formula	symmetry	case	method	remark	computed energy gap [eV]	measured
CsGeSbCl6	P312	using the CsGeSbBr6 cell parameters	optB88-vdW	-	2.80	-
SnGe3Se3Te	Pm	-0.8% biaxial strain in the (001) plane	LC-ωPBE	-	4.19	-
CuO	F-43m	-1.2% uniaxial strain along [110]	DFT-LDA	-	0.00	-
ReSSe	P-3m1	-	LDA (VWN)	-	0.00	ReSSe (alloy, P-1): optical gap 1.39 eV (exciton peak in optical absorption)
HgMnSe2	R3m	-	r²SCAN	not the ground state	0.00	-
In2SeBr3Cl	Fmm2	-	r²SCAN	-	1.21	-
BaCaAg2P2	P-3m1	-	M05	-	1.28	-
BaScAs	P4/nmm	-	HSE	-	0.00	-
SrCaZn2Cl8	I-4	-	DSH	-	7.63	-
Ga2Al2N3P	Cmm2	-	r2SCAN0	-	1.74	-
AgAl4Si	P4/mmm	-	HSE	-	0.00	-
TiAuCuZn	F-43m	-	HSEsol	-	0.00	-